Relaxed structures from a DFT study of interstitial Pd in GeO2 (P3121)

They can include metastable forms and reference structures, such as a clean host or a free molecule. Learned potentials proposed many of the starting structures, and made any amorphous part.

A periodic cell (24 Ge, 48 O and 1 Pd atoms, charge +2, net moment 2 μB), relaxed in DD-RSH-CAM with forces of up to 0.11 eV/Å left:
73
Lattice="-4.9875 -8.6387 0 -9.9751 0 0 0 0 -11.3487" pbc="T T T"
O -4.447 -4.815 -10.865
O -6.784 -0.346 -10.852
O -8.944 -4.728 -10.784
O -1.755 -0.552 -10.751
O -11.126 -3.225 -10.069
O -8.678 -7.349 -9.995
O -13.593 -7.105 -9.996
O -6.344 -2.918 -10.005
Pd -12.584 -4.843 -9.729
Ge -12.672 -8.5 -9.477
Ge -5.435 -4.247 -9.497
Ge -7.689 -8.628 -9.43
Ge -9.812 -4.213 -9.428
O -3.73 -1.231 -8.852
O -8.705 -1.097 -8.887
O -10.848 -5.489 -8.803
O -6.328 -5.512 -8.823
O -4.09 -3.843 -8.411
O -6.648 -8.156 -8.151
O -11.66 -8.048 -8.174
O -8.979 -3.684 -8.077
Ge -3.582 -2.356 -7.572
Ge -10.96 -6.66 -7.481
Ge -6.099 -6.66 -7.534
Ge -8.508 -2.129 -7.52
O -4.442 -6.785 -7.112
O -1.953 -2.633 -7.112
O -9.384 -6.964 -6.95
O -6.893 -2.369 -7.035
O -11.952 -5.97 -6.273
O -4.423 -1.898 -6.166
O -9.483 -1.638 -6.209
O -6.929 -6.117 -6.14
Ge -13.553 -6.27 -5.707
Ge -11.093 -1.992 -5.729
Ge -8.533 -6.336 -5.58
Ge -6.043 -1.966 -5.595
O -1.855 -0.537 -5.208
O -9.188 -4.831 -5.109
O -4.221 -4.794 -5.124
O -6.584 -0.45 -5.014
O -13.652 -7.391 -4.421
O -11.172 -3.058 -4.394
O -8.722 -7.426 -4.272
O -6.249 -3.118 -4.346
Ge -12.667 -8.63 -3.766
Ge -5.251 -4.402 -3.804
Ge -10.19 -4.33 -3.808
Ge -2.804 -0.159 -3.832
O -6.269 -5.71 -3.333
O -3.798 -1.434 -3.267
O -8.714 -1.259 -3.253
O -11.233 -5.571 -3.245
O -6.818 -8.358 -2.481
O -11.813 -8.107 -2.363
O -4.35 -3.975 -2.392
O -9.25 -3.86 -2.449
Ge -6.237 -6.823 -2.039
Ge -11.188 -6.593 -1.877
Ge -3.727 -2.455 -1.886
Ge -8.653 -2.345 -1.928
O -4.619 -7.099 -1.482
O -7.05 -2.53 -1.358
O -2.135 -2.715 -1.279
O -9.62 -6.823 -1.249
O -6.981 -6.203 -0.62
O -12.195 -5.932 -0.592
O -9.557 -1.786 -0.564
O -4.561 -1.781 -0.534
Ge -3.857 -6.345 -0.201
Ge -8.571 -6.311 -0.008
Ge -1.184 -2.022 -0.04
Ge -6.195 -1.869 -0.038

A periodic cell (24 Ge, 48 O and 1 Pd atoms, charge +1, net moment 1 μB), relaxed in DD-RSH-CAM:
73
Lattice="-4.9875 -8.6387 0 -9.9751 0 0 0 0 -11.3487" pbc="T T T"
Ge -13.659 -6.483 -11.294
Ge -8.62 -6.289 -11.321
Ge -6.146 -2.003 -11.337
Ge -1.063 -1.762 -11.284
O -4.134 -4.902 -10.781
O -9.328 -4.801 -10.835
O -6.766 -0.518 -10.759
O -1.652 -0.294 -10.683
O -11.198 -3.007 -10.087
O -8.713 -7.318 -9.951
O -6.149 -3.118 -10.04
O -13.757 -7.492 -9.933
Ge -5.133 -4.369 -9.466
Ge -7.7 -8.567 -9.365
Ge -10.22 -4.293 -9.448
Ge -7.691 -0.072 -9.384
O -11.253 -5.551 -8.904
O -6.137 -5.637 -8.909
O -3.662 -1.28 -8.919
O -8.688 -1.345 -8.835
O -11.679 -8.168 -8.106
O -9.236 -3.891 -8.109
O -4.166 -3.869 -8.142
O -6.763 -8.14 -7.998
Ge -11.108 -6.641 -7.571
Ge -3.588 -2.358 -7.579
Ge -6.087 -6.641 -7.514
Ge -8.605 -2.417 -7.496
O -9.481 -6.827 -7.058
O -4.489 -6.891 -6.958
O -6.988 -2.671 -6.996
O -1.986 -2.579 -7.013
O -4.491 -1.751 -6.25
O -11.959 -6.067 -6.192
O -6.986 -5.974 -6.21
O -9.483 -1.816 -6.15
Ge -8.605 -6.226 -5.711
Ge -6.088 -2.003 -5.692
Ge -13.563 -6.285 -5.628
Ge -11.109 -2.003 -5.636
O -6.763 -0.503 -5.207
O -9.234 -4.752 -5.097
O -4.162 -4.772 -5.065
O -1.704 -0.476 -5.1
O -8.691 -7.3 -4.374
O -13.641 -7.365 -4.29
O -11.254 -3.094 -4.303
O -6.138 -3.009 -4.3
Ge -7.693 -8.571 -3.824
Ge -10.22 -4.351 -3.759
Ge -7.701 -0.076 -3.842
Ge -5.13 -4.274 -3.742
O -8.713 -1.327 -3.258
O -3.781 -1.152 -3.274
O -6.143 -5.528 -3.17
O -11.197 -5.638 -3.122
O -11.631 -8.349 -2.522
O -6.769 -8.125 -2.447
O -9.329 -3.843 -2.371
O -4.133 -3.742 -2.426
Ge -11.039 -6.881 -1.923
Ge -6.146 -6.641 -1.871
Ge -8.62 -2.354 -1.887
Ge -3.683 -2.161 -1.912
O -9.452 -6.986 -1.318
O -4.556 -6.981 -1.319
O -7.022 -2.622 -1.333
O -2.037 -2.261 -1.313
Pd -11.892 -4.322 -0.928
O -12.013 -6.382 -0.545
O -7.022 -6.02 -0.528
O -9.451 -1.658 -0.54
O -4.555 -1.666 -0.538

A periodic cell (24 Ge, 48 O and 1 Pd atoms), relaxed in DD-RSH-CAM:
73
Lattice="-4.9875 -8.6387 0 -9.9751 0 0 0 0 -11.3487" pbc="T T T"
Ge -8.628 -6.302 -11.293
Ge -11.003 -1.896 -11.271
O -4.234 -4.865 -10.75
O -9.299 -4.811 -10.778
O -6.657 -0.496 -10.767
O -1.611 -0.385 -10.689
O -13.678 -7.45 -10.034
O -6.205 -3.095 -10.025
O -8.664 -7.359 -9.945
O -11.073 -2.875 -9.83
Ge -7.656 -8.636 -9.398
Ge -5.207 -4.35 -9.428
Ge -10.186 -4.281 -9.4
Ge -7.658 -0.046 -9.447
O -6.198 -5.629 -8.866
O -11.231 -5.536 -8.871
O -8.671 -1.301 -8.882
O -3.669 -1.296 -8.897
O -11.703 -8.151 -8.117
O -9.146 -3.903 -8.086
O -4.235 -3.86 -8.1
O -6.743 -8.19 -8.014
Ge -11.117 -6.642 -7.556
Ge -6.107 -6.684 -7.512
Ge -8.594 -2.374 -7.543
Ge -3.607 -2.362 -7.55
O -9.501 -6.857 -7.032
O -4.494 -6.907 -6.982
O -6.97 -2.558 -7.04
O -2.019 -2.621 -6.965
O -11.99 -6.06 -6.195
O -6.991 -6.069 -6.178
O -9.493 -1.781 -6.205
O -4.498 -1.724 -6.223
Ge -8.611 -6.302 -5.672
Ge -6.108 -1.951 -5.688
Ge -13.594 -6.288 -5.639
Ge -11.094 -2.013 -5.633
O -9.165 -4.791 -5.09
O -4.244 -4.787 -5.102
O -6.748 -0.46 -5.137
O -1.705 -0.509 -5.061
O -8.746 -7.426 -4.383
O -6.257 -3.042 -4.375
O -13.676 -7.36 -4.297
O -11.176 -3.11 -4.31
Ge -10.146 -4.359 -3.752
Ge -5.262 -4.307 -3.799
Ge -7.72 -0.04 -3.787
Ge -2.753 -0.039 -3.78
O -11.086 -5.718 -3.263
O -6.262 -5.586 -3.252
O -3.769 -1.316 -3.254
O -8.721 -1.307 -3.219
O -11.721 -8.268 -2.435
O -6.835 -8.124 -2.436
O -9.173 -3.878 -2.415
O -4.345 -3.83 -2.437
Ge -11.073 -6.783 -1.915
Ge -6.196 -6.64 -1.901
Ge -8.577 -2.363 -1.866
Ge -3.597 -2.365 -1.886
O -1.903 -2.014 -1.463
O -6.951 -2.572 -1.364
O -4.595 -6.925 -1.347
O -9.52 -6.99 -1.249
Pd -11.859 -4.022 -1.05
O -12.068 -6.123 -0.634
O -7.054 -6.007 -0.551
O -4.456 -1.781 -0.509
O -9.379 -1.745 -0.474
Ge -3.698 -6.372 -0.003
Ge -6.075 -2.002 0.001

A periodic cell (24 Ge, 48 O and 1 Pd atoms, charge -1, net moment 1 μB), relaxed in DD-RSH-CAM with forces of up to 0.25 eV/Å left:
73
Lattice="-4.9875 -8.6387 0 -9.9751 0 0 0 0 -11.3487" pbc="T T T"
Ge -8.642 -6.418 -11.275
Ge -13.566 -6.307 -11.316
Ge -6.148 -1.976 -11.327
O -1.869 -0.646 -10.905
O -9.232 -4.917 -10.712
O -4.196 -4.813 -10.73
O -6.783 -0.496 -10.744
O -13.837 -7.47 -10.091
O -11.279 -3.23 -10.075
O -8.774 -7.536 -9.977
O -6.211 -3.078 -10.006
Ge -5.263 -4.391 -9.457
Ge -2.736 -0.171 -9.517
Ge -7.871 -0.095 -9.461
Ge -10.318 -4.511 -9.427
O -6.313 -5.643 -8.963
O -8.827 -1.466 -9.031
O -11.272 -5.816 -8.908
O -3.719 -1.458 -8.947
O -6.587 -8.333 -8.313
O -9.414 -3.939 -8.073
O -12.132 -8.264 -8.019
O -4.373 -3.972 -8.041
Ge -6.283 -6.761 -7.66
Ge -3.75 -2.465 -7.558
Ge -8.778 -2.423 -7.606
Ge -11.09 -6.92 -7.481
O -7.204 -2.656 -6.951
O -4.796 -6.824 -6.862
O -2.178 -2.641 -6.932
O -7.763 -6.509 -6.787
Pd -9.183 -8.115 -6.667
O -4.737 -1.679 -6.373
O -12.141 -6.082 -6.325
O -9.655 -1.721 -6.3
Ge -3.716 -6.201 -5.656
Ge -6.31 -1.952 -5.663
Ge -1.235 -1.993 -5.656
O -6.35 -5.052 -5.29
Ge -7.855 -5.783 -5.198
O -6.877 -0.409 -5.176
O -9.178 -4.691 -5.073
O -1.874 -0.485 -5.136
O -3.976 -4.693 -4.883
O -13.824 -7.35 -4.345
O -11.214 -3.03 -4.295
O -8.342 -7.093 -4.16
O -6.13 -2.773 -4.189
Ge -5.384 -4.338 -3.891
Ge -12.788 -8.586 -3.796
Ge -10.216 -4.314 -3.759
Ge -7.598 -8.566 -3.672
O -11.168 -5.625 -3.218
O -8.74 -1.272 -3.225
O -3.71 -1.121 -3.147
O -6.367 -5.42 -2.892
O -11.776 -8.159 -2.464
O -4.416 -3.8 -2.481
O -6.501 -8.203 -2.414
O -9.257 -3.856 -2.409
Ge -11.104 -6.695 -1.877
Ge -3.726 -2.364 -1.938
Ge -8.648 -2.344 -1.885
Ge -6.085 -6.657 -1.774
O -4.437 -6.824 -1.36
O -2.115 -2.703 -1.409
O -9.498 -6.958 -1.324
O -7.063 -2.572 -1.298
O -9.591 -1.802 -0.56
O -4.556 -1.729 -0.553
O -11.949 -6.095 -0.501
O -6.99 -6.291 -0.358
Ge -11.192 -2.146 -0.056

A periodic cell (24 Ge, 48 O and 1 Pd atoms, charge -2), relaxed in DD-RSH-CAM with forces of up to 0.16 eV/Å left:
73
Lattice="-4.9875 -8.6387 0 -9.9751 0 0 0 0 -11.3487" pbc="T T T"
Ge -8.695 -6.28 -11.293
Ge -10.762 -1.729 -11.167
O -4.004 -4.147 -11.104
O -2.11 -0.355 -10.866
O -9.29 -4.773 -10.772
O -6.66 -0.638 -10.82
Pd -5.044 -8.32 -10.397
O -6.093 -3.224 -10.055
O -8.926 -7.28 -9.917
O -4.34 -6.186 -9.927
O -11.072 -2.896 -9.875
Ge -7.937 -0.287 -9.655
Ge -5.02 -4.513 -9.561
Ge -7.936 -8.601 -9.434
Ge -10.217 -4.296 -9.396
O -11.299 -5.558 -8.943
O -8.252 -1.837 -8.88
O -3.851 -1.284 -8.849
O -6.372 -5.355 -8.726
O -11.979 -8.192 -8.312
O -4.101 -3.962 -8.172
O -6.911 -8.098 -8.138
O -9.281 -4.107 -7.952
Ge -11.308 -6.761 -7.714
Ge -6.29 -6.59 -7.57
Ge -3.627 -2.438 -7.601
Ge -8.503 -2.658 -7.445
O -9.729 -7.09 -7.06
O -2.018 -2.573 -7.011
O -4.726 -6.924 -6.936
O -7.013 -2.952 -6.645
O -12.138 -6.152 -6.316
O -9.465 -1.838 -6.252
O -7.215 -6.152 -6.19
O -4.493 -1.827 -6.239
Ge -8.831 -6.448 -5.749
Ge -3.732 -6.348 -5.675
Ge -11.074 -1.992 -5.687
Ge -6.053 -2.027 -5.581
O -9.458 -4.945 -5.227
O -6.712 -0.495 -5.163
O -1.657 -0.47 -5.123
O -4.234 -4.835 -5.033
O -13.717 -7.462 -4.352
O -8.79 -7.5 -4.378
O -11.162 -3.043 -4.321
O -5.941 -2.866 -4.099
Ge -7.63 -8.63 -3.792
Ge -10.213 -4.373 -3.805
Ge -7.679 -0.063 -3.803
Ge -5.013 -4.218 -3.625
O -11.25 -5.577 -3.159
O -8.567 -1.405 -3.225
O -6.205 -5.34 -3.105
O -3.487 -1.305 -3.136
O -9.009 -4.023 -2.643
O -11.712 -8.179 -2.476
O -6.628 -7.999 -2.545
O -3.862 -3.83 -2.416
Ge -11.13 -6.698 -1.859
Ge -6.145 -6.513 -1.863
Ge -8.383 -2.572 -1.949
Ge -3.367 -2.308 -1.714
O -4.496 -6.582 -1.391
O -6.763 -2.787 -1.423
O -9.511 -6.886 -1.337
O -1.753 -2.385 -1.174
O -4.461 -1.616 -0.604
O -11.973 -6.123 -0.48
O -7.064 -6.089 -0.473
O -9.215 -2.185 -0.544
Ge -3.634 -5.78 -0.116
Ge -5.996 -2.116 0.001

A periodic cell (24 Ge, 48 O and 1 Pd atoms, charge +2), relaxed in DD-RSH-CAM with forces of up to 0.18 eV/Å left:
73
Lattice="-4.9875 -8.6387 0 -9.9751 0 0 0 0 -11.3487" pbc="T T T"
Ge -8.562 -6.259 -11.3
O -4.394 -4.955 -10.806
O -6.731 -0.404 -10.83
O -1.768 -0.437 -10.842
O -8.95 -4.681 -10.735
O -13.96 -7.563 -10.14
O -8.688 -7.325 -9.963
O -10.986 -2.963 -10.03
O -6.234 -2.955 -10.002
Pd -12.647 -4.97 -9.865
Ge -7.684 -8.626 -9.467
Ge -5.375 -4.29 -9.453
Ge -7.761 0 -9.519
Ge -9.847 -4.094 -9.418
O -10.991 -5.341 -8.871
O -8.628 -1.311 -8.872
O -3.671 -1.287 -8.907
O -6.325 -5.504 -8.781
O -3.94 -3.921 -8.463
O -11.816 -7.923 -8.275
O -6.686 -8.173 -8.147
O -9.003 -3.804 -7.986
Ge -11.076 -6.567 -7.57
Ge -3.476 -2.395 -7.62
Ge -6.162 -6.681 -7.505
Ge -8.471 -2.26 -7.446
O -4.513 -6.813 -7.072
O -1.867 -2.641 -7.098
O -9.5 -6.879 -7.04
O -6.842 -2.448 -6.992
O -12.02 -5.908 -6.314
O -7.041 -6.118 -6.153
O -4.358 -1.936 -6.232
O -9.425 -1.681 -6.155
Ge -3.618 -6.26 -5.706
Ge -11.052 -1.988 -5.694
Ge -8.657 -6.332 -5.627
Ge -5.96 -1.952 -5.6
O -1.806 -0.513 -5.215
O -9.306 -4.863 -5.052
O -4.266 -4.793 -5.118
O -6.496 -0.416 -5.049
O -8.813 -7.483 -4.367
O -13.597 -7.387 -4.426
O -11.187 -3.021 -4.336
O -6.18 -3.033 -4.296
Ge -2.816 -0.139 -3.88
Ge -12.584 -8.61 -3.793
Ge -5.235 -4.359 -3.768
Ge -10.235 -4.305 -3.721
O -6.33 -5.613 -3.325
O -3.756 -1.448 -3.297
O -8.597 -1.27 -3.305
O -11.323 -5.463 -3.053
O -6.892 -8.277 -2.508
O -4.287 -3.966 -2.38
O -9.223 -3.826 -2.42
O -11.788 -8.078 -2.349
Ge -6.293 -6.754 -2.061
Ge -3.642 -2.444 -1.899
Ge -8.587 -2.311 -1.946
Ge -11.209 -6.58 -1.767
O -4.638 -7.016 -1.616
O -2.05 -2.671 -1.28
O -7.006 -2.572 -1.337
O -9.62 -6.761 -1.195
O -9.499 -1.622 -0.651
O -6.976 -6.167 -0.593
O -4.498 -1.781 -0.553
O -12.243 -6.112 -0.371
Ge -3.959 -6.559 -0.165
Ge -1.103 -1.904 -0.064
Ge -6.121 -1.906 -0.04

A periodic cell (24 Ge, 48 O and 1 Pd atoms, charge +4, net moment 2 μB), relaxed in DD-RSH-CAM:
73
Lattice="-4.9875 -8.6387 0 -9.9751 0 0 0 0 -11.3487" pbc="T T T"
Ge -1.25 -1.979 -11.294
O -9.117 -4.834 -10.788
O -6.839 -0.636 -10.797
O -4.061 -4.881 -10.677
O -1.651 -0.475 -10.601
Ge -8.57 -0.71 -10.375
O -13.608 -7.615 -10.198
O -8.882 -7.481 -10.118
O -11.221 -3.207 -10.111
O -6.136 -3.148 -10.081
Pd -11.335 -7.474 -10.025
Ge -10.122 -4.356 -9.502
Ge -5.168 -4.401 -9.41
Ge -2.799 -0.013 -9.371
O -11.071 -5.813 -8.981
O -8.98 -1.472 -8.954
O -6.208 -5.67 -8.941
O -3.809 -1.309 -8.917
O -11.284 -8.165 -8.225
O -4.242 -3.899 -8.072
O -6.925 -8.094 -8.018
O -9.359 -3.973 -8.033
Ge -6.182 -6.634 -7.507
Ge -8.732 -2.439 -7.511
Ge -3.699 -2.363 -7.532
Ge -10.977 -6.523 -7.319
O -7.089 -2.547 -7.085
O -4.555 -6.884 -7.015
O -2.076 -2.541 -7.023
O -9.396 -6.761 -6.862
O -4.617 -1.7 -6.252
O -12.087 -5.979 -6.217
O -6.957 -5.893 -6.159
O -9.569 -1.758 -6.203
Ge -3.752 -6.215 -5.658
Ge -6.219 -1.95 -5.708
Ge -1.222 -1.915 -5.669
Ge -8.511 -6.118 -5.491
O -6.856 -0.419 -5.237
O -1.778 -0.372 -5.177
O -4.285 -4.686 -5.129
O -9.254 -4.663 -4.977
O -13.712 -7.257 -4.301
O -6.296 -2.966 -4.321
O -11.299 -2.95 -4.29
O -8.659 -7.228 -4.205
Ge -12.706 -8.559 -3.844
Ge -7.677 -8.576 -3.796
Ge -5.252 -4.222 -3.787
Ge -10.286 -4.18 -3.686
O -3.722 -1.202 -3.28
O -6.252 -5.503 -3.215
O -8.744 -1.123 -3.145
O -11.27 -5.451 -3.05
O -11.637 -8.177 -2.535
O -6.665 -8.182 -2.455
O -4.277 -3.779 -2.424
O -9.385 -3.691 -2.28
Ge -10.975 -6.722 -1.97
Ge -6.085 -6.656 -1.973
Ge -3.578 -2.285 -1.984
Ge -8.556 -2.268 -1.927
O -4.431 -6.871 -1.473
O -9.39 -6.895 -1.379
O -1.952 -2.466 -1.399
O -7.006 -2.579 -1.319
O -4.412 -1.68 -0.571
O -6.86 -6.165 -0.495
O -11.856 -6.478 -0.367
O -9.429 -1.569 -0.348
Ge -3.657 -6.326 -0.086
Ge -5.961 -2.105 -0.051
Ge -8.487 -6.317 -0.038

A periodic cell (24 Ge and 48 O atoms), relaxed in HSE06 with forces of up to 0.13 eV/Å left:
72
Lattice="-4.9875 -8.6387 0 -9.9751 0 0 0 0 -11.3487" pbc="T T T"
Ge -13.587 -6.26 -11.334
Ge -8.598 -6.251 -11.329
Ge -6.11 -1.94 -11.335
Ge -1.119 -1.938 -11.331
O -9.221 -4.714 -10.818
O -4.243 -4.723 -10.829
O -6.735 -0.404 -10.821
O -1.744 -0.402 -10.817
O -11.224 -2.993 -9.951
O -6.24 -2.998 -9.957
O -13.707 -7.307 -9.948
O -8.717 -7.303 -9.946
Ge -12.695 -8.623 -9.439
Ge -7.706 -8.619 -9.436
Ge -10.199 -4.297 -9.438
Ge -5.215 -4.303 -9.446
O -11.217 -5.603 -8.92
O -6.236 -5.6 -8.913
O -8.736 -1.282 -8.914
O -3.757 -1.267 -8.907
O -11.693 -8.212 -8.074
O -6.702 -8.212 -8.073
O -9.202 -3.888 -8.07
O -4.204 -3.891 -8.089
Ge -11.079 -6.674 -7.554
Ge -3.601 -2.354 -7.555
Ge -6.096 -6.673 -7.549
Ge -8.593 -2.349 -7.545
O -1.954 -2.566 -7.051
O -9.441 -6.909 -7.028
O -4.456 -6.909 -7.029
O -6.948 -2.572 -7.036
O -11.933 -6.028 -6.18
O -6.947 -6.036 -6.168
O -9.444 -1.712 -6.164
O -4.447 -1.741 -6.161
Ge -13.57 -6.268 -5.659
Ge -8.593 -6.258 -5.653
Ge -11.09 -1.942 -5.659
Ge -6.093 -1.95 -5.653
O -9.196 -4.718 -5.13
O -4.205 -4.729 -5.136
O -6.686 -0.41 -5.116
O -1.726 -0.407 -5.125
O -13.712 -7.34 -4.294
O -8.736 -7.33 -4.287
O -11.246 -3.03 -4.308
O -6.244 -3.03 -4.293
Ge -12.688 -8.636 -3.761
Ge -7.714 -8.632 -3.762
Ge -10.206 -4.312 -3.771
Ge -5.207 -4.321 -3.773
O -11.208 -5.636 -3.262
O -6.219 -5.631 -3.255
O -8.729 -1.299 -3.25
O -3.747 -1.3 -3.245
O -11.722 -8.216 -2.376
O -6.736 -8.214 -2.382
O -9.242 -3.887 -2.385
O -4.228 -3.9 -2.394
Ge -11.091 -6.679 -1.873
Ge -6.105 -6.68 -1.871
Ge -8.602 -2.357 -1.872
Ge -3.613 -2.362 -1.872
O -6.961 -2.596 -1.357
O -9.459 -6.925 -1.336
O -4.475 -6.938 -1.336
O -1.973 -2.597 -1.35
O -11.955 -6.007 -0.518
O -6.967 -6.004 -0.518
O -9.452 -1.707 -0.498
O -4.469 -1.709 -0.502

A periodic cell (24 Ge and 48 O atoms), relaxed in DD-RSH-CAM with forces of up to 0.15 eV/Å left:
72
Lattice="-4.9875 -8.6387 0 -9.9751 0 0 0 0 -11.3487" pbc="T T T"
Ge -8.619 -6.264 -11.327
Ge -3.634 -6.273 -11.331
Ge -6.13 -1.958 -11.334
Ge -1.138 -1.955 -11.33
O -9.228 -4.757 -10.785
O -4.257 -4.77 -10.794
O -6.747 -0.453 -10.793
O -1.755 -0.452 -10.788
O -13.669 -7.329 -9.977
O -8.676 -7.32 -9.974
O -11.187 -3.014 -9.978
O -6.205 -3.018 -9.984
Ge -12.68 -8.62 -9.438
Ge -7.691 -8.614 -9.435
Ge -10.183 -4.292 -9.434
Ge -5.204 -4.299 -9.441
O -11.176 -5.574 -8.883
O -6.204 -5.565 -8.87
O -8.697 -1.25 -8.878
O -3.722 -1.233 -8.872
O -11.684 -8.164 -8.114
O -6.697 -8.16 -8.11
O -9.202 -3.834 -8.1
O -4.204 -3.834 -8.123
Ge -11.086 -6.658 -7.555
Ge -3.612 -2.331 -7.555
Ge -6.104 -6.656 -7.544
Ge -8.606 -2.327 -7.542
O -9.483 -6.889 -6.997
O -4.493 -6.883 -7.008
O -6.995 -2.544 -7
O -1.996 -2.532 -7.025
O -11.974 -6.057 -6.211
O -6.995 -6.071 -6.195
O -4.491 -1.765 -6.192
O -9.488 -1.736 -6.191
Ge -13.58 -6.29 -5.664
Ge -11.102 -1.96 -5.658
Ge -8.605 -6.291 -5.648
Ge -6.103 -1.968 -5.649
O -9.193 -4.779 -5.096
O -4.203 -4.784 -5.099
O -6.678 -0.463 -5.072
O -1.726 -0.463 -5.084
O -13.676 -7.376 -4.337
O -8.702 -7.365 -4.311
O -11.21 -3.068 -4.349
O -6.209 -3.063 -4.329
Ge -7.701 -8.638 -3.757
Ge -10.193 -4.32 -3.773
Ge -5.191 -4.322 -3.771
Ge -7.687 -0.001 -3.76
O -11.172 -5.617 -3.232
O -6.182 -5.614 -3.225
O -8.691 -1.281 -3.219
O -3.709 -1.282 -3.213
O -11.736 -8.167 -2.402
O -6.744 -8.171 -2.409
O -4.234 -3.854 -2.42
O -9.252 -3.842 -2.418
Ge -11.114 -6.662 -1.869
Ge -6.127 -6.667 -1.869
Ge -8.622 -2.345 -1.872
Ge -3.631 -2.349 -1.869
O -9.519 -6.902 -1.295
O -4.533 -6.917 -1.297
O -7.017 -2.58 -1.32
O -2.026 -2.579 -1.314
O -12.014 -6.023 -0.553
O -7.024 -6.024 -0.553
O -9.507 -1.728 -0.534
O -4.524 -1.732 -0.537

A periodic cell (24 Ge, 48 O and 1 Pd atoms, charge +4, net moment 2 μB), relaxed in HSE06 with forces of up to 0.13 eV/Å left:
73
Lattice="-4.9875 -8.6387 0 -9.9751 0 0 0 0 -11.3487" pbc="T T T"
Ge -1.269 -1.979 -11.306
O -9.117 -4.759 -10.811
O -6.839 -0.624 -10.827
O -4.068 -4.821 -10.711
O -1.656 -0.432 -10.641
Ge -8.58 -0.702 -10.373
O -13.641 -7.585 -10.159
O -8.904 -7.439 -10.087
O -11.287 -3.186 -10.07
Pd -11.32 -7.466 -9.998
O -6.189 -3.135 -10.042
Ge -10.133 -4.331 -9.486
Ge -5.189 -4.407 -9.401
Ge -2.809 -0.018 -9.367
O -6.244 -5.706 -8.969
O -9.022 -1.497 -8.956
O -11.112 -5.784 -8.949
O -3.843 -1.334 -8.946
O -11.291 -8.174 -8.232
O -6.912 -8.156 -7.979
O -9.352 -4.004 -7.987
O -4.241 -3.949 -8.034
Ge -6.163 -6.662 -7.504
Ge -8.711 -2.445 -7.489
Ge -3.684 -2.382 -7.528
Ge -10.966 -6.552 -7.288
O -7.035 -2.563 -7.112
O -2.027 -2.558 -7.056
O -4.5 -6.908 -7.048
O -9.345 -6.794 -6.888
O -9.519 -1.72 -6.157
O -4.565 -1.668 -6.218
O -12.033 -5.935 -6.147
O -6.904 -5.878 -6.131
Ge -3.74 -6.192 -5.659
Ge -6.199 -1.926 -5.705
Ge -1.209 -1.895 -5.669
Ge -8.492 -6.107 -5.488
O -6.852 -0.36 -5.283
O -4.288 -4.632 -5.16
O -1.776 -0.323 -5.2
O -9.246 -4.617 -5.019
O -13.754 -7.23 -4.269
O -11.341 -2.929 -4.265
O -6.34 -2.935 -4.289
O -8.706 -7.212 -4.175
Ge -12.724 -8.553 -3.854
Ge -7.703 -8.582 -3.794
Ge -5.281 -4.225 -3.789
Ge -10.302 -4.186 -3.699
O -6.305 -5.531 -3.251
O -3.776 -1.232 -3.318
O -8.785 -1.155 -3.196
O -11.316 -5.478 -3.092
O -11.634 -8.233 -2.513
O -6.68 -8.233 -2.419
O -4.29 -3.836 -2.392
O -9.367 -3.754 -2.268
Ge -10.964 -6.741 -1.984
Ge -6.087 -6.676 -1.976
Ge -8.535 -2.299 -1.955
Ge -3.578 -2.312 -1.997
O -4.402 -6.895 -1.503
O -9.349 -6.906 -1.408
O -6.958 -2.624 -1.364
O -1.923 -2.51 -1.442
O -6.824 -6.136 -0.467
O -4.372 -1.676 -0.543
O -11.834 -6.436 -0.361
O -9.43 -1.573 -0.369
Ge -3.658 -6.302 -0.092
Ge -8.483 -6.274 -0.038
Ge -5.949 -2.117 -0.049

A periodic cell (24 Ge, 48 O and 1 Pd atoms, charge -1, atomic moments summing to 0.9 μB), relaxed in r2SCAN with forces of up to 0.12 eV/Å left:
73
Lattice="-4.9875 -8.6387 0 -9.9751 0 0 0 0 -11.3487" pbc="T T T"
Ge -8.621 -6.365 -11.264
Ge -13.564 -6.254 -11.321
Ge -6.15 -1.934 -11.318
O -1.887 -0.537 -10.95
O -9.233 -4.797 -10.767
O -4.226 -4.694 -10.807
O -6.812 -0.382 -10.818
O -13.934 -7.386 -10.022
O -11.375 -3.173 -9.991
O -8.836 -7.46 -9.893
O -6.303 -3.003 -9.917
Ge -5.31 -4.376 -9.451
Ge -2.779 -0.161 -9.483
Ge -7.922 -0.073 -9.463
Ge -10.358 -4.507 -9.418
O -8.909 -1.5 -9.095
O -11.319 -5.888 -8.955
O -6.4 -5.664 -8.992
O -3.802 -1.527 -9.025
O -6.544 -8.427 -8.256
O -12.131 -8.359 -7.956
O -4.357 -4.075 -7.987
O -9.417 -4.021 -7.996
Ge -6.252 -6.784 -7.635
Ge -3.711 -2.509 -7.564
Ge -8.748 -2.444 -7.614
Ge -11.017 -6.989 -7.488
O -7.102 -2.7 -7.03
O -2.06 -2.686 -7.017
O -4.656 -6.879 -6.947
O -7.809 -6.519 -6.783
Pd -9.144 -8.168 -6.7
O -11.974 -6.059 -6.258
O -4.644 -1.678 -6.291
O -9.54 -1.666 -6.231
Ge -3.635 -6.157 -5.677
Ge -1.198 -1.953 -5.667
Ge -6.301 -1.938 -5.654
O -6.271 -5.065 -5.4
O -1.892 -0.389 -5.222
O -6.859 -0.33 -5.21
Ge -7.844 -5.766 -5.15
O -9.153 -4.584 -5.093
O -3.88 -4.572 -4.937
O -13.884 -7.282 -4.296
O -11.296 -2.97 -4.237
O -8.491 -7.078 -4.124
O -6.209 -2.764 -4.118
Ge -5.361 -4.345 -3.919
Ge -12.827 -8.583 -3.787
Ge -10.272 -4.313 -3.752
Ge -7.671 -8.583 -3.687
O -11.25 -5.696 -3.295
O -8.824 -1.327 -3.288
O -3.812 -1.203 -3.242
O -6.452 -5.485 -2.994
O -11.782 -8.264 -2.388
O -6.535 -8.304 -2.377
O -4.428 -3.921 -2.401
O -9.305 -3.951 -2.318
Ge -11.09 -6.731 -1.872
Ge -8.646 -2.378 -1.877
Ge -3.725 -2.41 -1.935
Ge -6.08 -6.694 -1.79
O -2.05 -2.738 -1.451
O -9.423 -7.006 -1.362
O -4.37 -6.857 -1.432
O -7 -2.641 -1.341
O -11.884 -6.028 -0.454
O -9.529 -1.735 -0.496
O -4.497 -1.684 -0.506
O -6.913 -6.219 -0.31
Ge -1.213 -2.1 -0.035
